First-principles data

γ-germanium nitride (Fd-3m) was studied in HSE06, where its calculated band gap E_g equals 3.2 eV.
cubic niobium nitride (pressurized to 8 GPa) was studied in PET-OMAD-S (machine-learned potential), where its V/N equals 10 Å3/atom. Experiment gives NbN (Fm-3m) at ambient pressure a volume of 10.50 Å³/atom (diffraction).
Within GGA-PBEsol, InGaAl2Sb4 (P1) (Cm order with 46% unlike pairs) is found to have a V/N of 30 Å3/atom.
Within PW91, trigonal Hf3Mo2CrN6 (P3m1) (remark: not the ground state) is found to have a density of electronic states g(E) within roughly 0.4 eV on either side of the Fermi level of 0.392 states/eV per atom, a spin polarisation near the Fermi level of 5.77 % and a largest single-site spin moment (m_max) of 2.135 μ_B.
BaPbHf2O6 (P4/mmm) was studied in r2SCAN+rVV10, where its V/N equals 14 Å3/atom.
Within SCAN, monoclinic AuIn4 (C2/m) is found to have a V/N of 24 Å3/atom.
Within r²SCAN, orthorhombic LiMnGe2O6 (C222) is found to have a net spin moment of 0.0 Bohr magnetons per atom.
cubic Y3InP4 (Pm-3m) was studied in GGA-PBEsol, where its V/N equals 22 Å3/atom.
trigonal Si3C (P3m1) was studied in GFN1-xTB (tight binding), where its V/N equals 16 Å3/atom.
orthorhombic AgAuNi2F6 (Cmcm) was studied in PBE+U, where its net spin moment equals 0.0 Bohr magnetons per atom.
NiSi2 (Fm-3m) (-1% biaxial strain in the (111) plane) was studied in SevenNet-l3i5 (machine-learned potential), where its lowest Γ-point phonon frequency excluding acoustic modes (imaginary reported as negative) equals 265.8 1/cm.
InGa2Al2As5 (Cm) was studied in LDA, where its calculated direct gap E_g,dir equals 0.786 eV.
Within GGA-PBE, monoclinic Ta3W2C5 (C2/m) ((001) plane strained biaxially by -3%) is found to have a calculated band gap E_g of 0.0 eV.
Within LDA, PbTiO3 (P4mm) (+1.2% biaxial strain in the (100) plane) is found to have a lowest Γ-point phonon frequency excluding acoustic modes (imaginary reported as negative) of 66.72 1/cm, an ε_∞ (isotropic average) of 7.456 and a n_∞ (orientational average) of 2.731. In experiments on unstrained PbTiO3 (P4mm), the electronic permittivity is 7 (300 K). In experiments on unstrained PbTiO3 (tetragonal, P4mm), the refractive index is 2.75 (at 589 nm).
orthorhombic PtCuAl (Imm2) was studied in GGA-PBE, where its V/N equals 14 Å3/atom.
cubic YNiBi (F-43m) (fixed YPtBi cell) was studied in BLYP, where its isotropic shear modulus μ (Hill approximation) equals 23.79 GPa, its E_Hill equals 59.11 GPa, its C11 equals 83.27 GPa, its C12 equals 15.72 GPa, its C44 equals 18.76 GPa and its largest single-site spin moment (m_max) equals 0.000 μ_B.